Computed values

According to MS-B86bl, Al5Bi2PSb2 (R3m) (remark: doubtful: the gap is so narrow that the bands may be inverted) has a directional harmonic mean hole mass ⟨1/mh*⟩⁻¹ of 0.129 m₀.
At the BLYP level, AgCoTe4 (P2/m) (under an applied pressure of 1 GPa) shows an electronic DOS in a window of about ±0.2 eV centered on the Fermi energy of 0.476 states/eV per atom.
According to DFT-PBEsol, TaCuPtPd (I-4m2) has an electron-phonon resistivity at 300 K of 55.8 μΩ-cm.
According to EAM (force field), Pd7Ni (Fm-3m) (remark: without LO-TO splitting) has a top zone-centre optical mode of 227 cm^-1.
According to DFT-PBEsol, AgO (I41/a) has an atomic volume of 13.2 Å3/atom. As measured, AgO (I41/a) has a volume of 13.31 Å³/atom (diffraction).
At the PET-MAD-S 1.6 (machine-learned potential) level, K2MgH3F (Immm) (+2% biaxial strain in the (001) plane) shows an atomic volume of 15.9 Å3/atom.
At the DFT-PBEsol level, Nb2AlSiGe (Imm2) shows a minimum optical phonon frequency ω_min at the Γ point (imaginary modes negative) of 87.38 cm^-1.
According to DFT-HSE06, CaPtGe (Imm2) (at 3 GPa) has a theoretical energy gap of 0.00 eV.
At the DFT-PBEsol level, K2GeH6 (Fm-3m) shows a theoretical minimum direct band gap of 1.221 eV.
According to DFT (LDA), CGe3 (P3m1) has an elastic stiffness constant C13 of 54.03 GPa, an elastic stiffness constant C33 of 260.6 GPa, an elastic stiffness constant C44 of 59.30 GPa, a Poisson's ratio from the Hill-averaged bulk and shear moduli of 0.258, an empirically estimated Vickers hardness of 9.010 GPa and a longitudinal wave speed cL in a polycrystal of 5.582 km s⁻¹.
At the DFT-PBEsol level, GeMg4O8Si (P3m1) shows a bulk modulus of 118 GPa.
At the SevenNet-0 (machine-learned potential) level, Mn2PtGe (P4/mmm) (-1.2% uniaxial strain along [100]) shows an atomic volume of 14.7 Å3/atom.
At the rev-vdW-DF2 level, CaRh3SrZn (R3m) (remark: doubtful: it includes the strain energy of another functional's geometry) shows a mixing energy relative to Sr2Rh3Zn and Ca2Rh3Zn in the R-3m structure of 8.740 meV/atom.
At the DFT-HSE06 level, FeRuSc2 (P4/mmm) shows a net magnetic moment μ of 0.56 μB/atom.
According to DFT-PBEsol, Al4Co2Mn (R-3m) (remark: not the ground state) has a minimum optical phonon frequency ω_min at the Γ point (imaginary modes negative) of 146.0 cm^-1.
According to DFT-PBEsol, Ag2GeHgS3Te (Cm) (+3% isotropic strain within the (001) plane) has a minimum optical phonon frequency ω_min at the Γ point (imaginary modes negative) of 20.10 cm^-1.
According to DFT (LDA), Ca2GeSe4Sn (P2/m) (-0.75% isotropic strain within the (001) plane) has an energy relative to the unstrained structure of 0.738 meV/atom and a ⟨σ∥⟩ (tension positive) of -0.656 GPa.
According to DFT-r2SCAN, BrCl3PdTl2 (Amm2) (uniaxial [001] strain of +1.6%) has a maximum first-shell bond length around chlorine of 2.333 angstrom and a strain averaged over the two transverse directions of -0.451 %.
According to DFT-HSE06, Fe2PtPd (P4/mmm) (+1.6% biaxial strain in the (001) plane) has a net magnetic moment μ of 1.87 μB/atom.
According to MACE-MPA-0 (machine-learned potential), AgO4SbZn (I-4) has an atomic volume of 17.1 Å3/atom.
At the AM05 level, NiCo2Pd (P4mm) shows a formation enthalpy of 0.04 eV/atom.
At the DFT-HSE06 level, Au2InY3 (P4/mmm) (-1% isotropic strain within the (100) plane) (remark: without LO-TO splitting) shows a top zone-centre optical mode of 173 cm^-1.
According to Tersoff (force field), GeSi (P4322) (uniaxial [001] strain of +2.4%) has an atomic volume of 21.5 Å3/atom.
According to DFT-PBEsol, Be2SSe4TeZn4 (P1) has a formation enthalpy of -0.64 eV/atom.